DFT results

formula, space group, method, result, experiment
Ta₂Ni₉Al, #123, DFT (r2SCAN), mean Bader basin volume (Ta) 12.3 Å³; mean Bader basin volume (Ni) 12.2 Å³; mean Bader basin volume (Al) 5.6 Å³, -
MnScInS₃, #63, DFT (r2SCAN), "electrons per atom (filled shells, S 3p) 4.8; band centre from the valence band top (filled shells, S 3p) -3.23 eV", -
Gd₂YIrAu₂In₃, #38, DFT (r2SCAN), volume 22.6 Å³ per atom, -
Sc₂W₄Zn₃C₃, #15, DFT (r2SCAN), "electrons per atom (filled shells, C 2p) 3.3; band centre from the Fermi level (filled shells, C 2p) -5.31 eV", -
Ca6In5Ga, Cmmm, DFT (r2SCAN), wavelength (dip in reflectance) 500 nm; reflectance (dip in reflectance) 48 %, -
Sr₂Si₅N₈, #31, hybrid DFT (HSE06), computed least direct gap 4.51 eV; computed band gap with spin-orbit coupling 4.46 eV, "optical gap = 4.4 eV (approximate, reflection spectrum), optical gap = 4.68 eV (at an unstated temperature, by diffuse reflection, on a powder)"
NaBaMnCl₆, #5, r2SCAN+U+rVV10, electron mass (at 4° from [101]) 3.6 m_e; electron mass (along b) 8.0 m_e; electron mass (along [10−1]) 46 m_e, -
La₄P₂SeCl, #10, r2SCAN+rVV10, unscreened plasma energy of free electrons 3.49 eV; least unscreened plasma energy over polarisations 2.74 eV; lowest plasmon 1.88 eV; width of clear window above plasmon 0.00 eV; sunlight absorbed by an opaque piece 52 %; daylight through a 10 nm film 81 %, -
La₂US₅, #62, DFT (r2SCAN), bulk modulus 72 GPa, -
Sr₂Ga₂S₅, #61, DFT (r2SCAN), bulk modulus 44 GPa, -
CrW₂O₆, #143, r2SCAN+U, elastic constant (C11) 388 GPa; elastic constant (C12) 180 GPa; elastic constant (C13) 198 GPa; elastic constant (C33) 285 GPa; elastic constant (C44) 152 GPa; elastic constant (C14) -3.5 GPa, -
ScGaSn, #63, DFT (r2SCAN), shear modulus 45.2 GPa; Young's modulus 112 GPa; Poisson ratio 0.24; density 6.18 g/cm³; hydrostatic bulk modulus 72.1 GPa; universal anisotropy index 0.61, -